hexagonal Hf12HgTl2Pb4B6Bi3 (space group P-6m2)
functional: r2SCAN+rVV10
elongation of the equilibrium crystal habit: 1
flatness of the minimum-surface-energy crystal shape: 4.24
relative area of the most exposed facet family in the Wulff construction: 70 %
⟨γ⟩_Wulff: 0.75 J/m²
formation energy of a 5 nm nanoparticle: -0.317 eV atom⁻¹

rhombohedral Ba4SrH4(CN2)3 (space group R-3m)
functional: r²SCAN
cell volume per atom: 19.8 Å3/atom

hexagonal GaAl3N4 (space group P63mc)
functional: r²SCAN
enthalpy of formation: -1.38 eV atom⁻¹

monoclinic ferric oxide (space group C2/m)
functional: r2SCAN+U
shear modulus μ: 61 GPa
modulus of elasticity: 162 GPa
measured: Fe2O3 (R-3c): Young's modulus = 228 GPa (298 K); Fe2O3 (hematite, R-3c): shear modulus = 95.2 GPa

orthorhombic TiWMnCo3Ge3 (space group Pmn21)
functional: r²SCAN
remark: the magnetic order is undecided
net magnetic moment μ: 0.23 μB/atom

rhombohedral Rh4Pd2Pt (space group R-3m)
functional: r²SCAN
remark: the magnetic order is undecided
net magnetic moment μ: 0.08 μB/atom

tetragonal NaFe4Ge2 (space group P42/mnm)
functional: r²SCAN
density: 6.16 g/cm3
energy above the lowest-energy combination of other phases: 168 meV per atom
cohesion energy: 3.87 eV atom⁻¹
N(E_F): 0.47 per eV per atom

trigonal Zr3C2Te (space group P-3m1)
functional: r²SCAN
bulk elastic modulus: 160 GPa

Bi3Rh3O11 (space group Pn-3)
functional: r²SCAN
shear modulus μ: 66 GPa
modulus of elasticity: 174 GPa

orthorhombic indium monosulfide, (130) surface plane
functional: r2SCAN+rVV10
specific surface energy: 0.71 J/m²

Sr4AcAsSe4 (space group I4/m)
functional: r2SCAN+rVV10
net magnetic moment μ: 0.00 μB/atom

Ba2O(N3)F (space group C2/c)
functional: r2SCAN+rVV10
enthalpy of formation: -1.88 eV atom⁻¹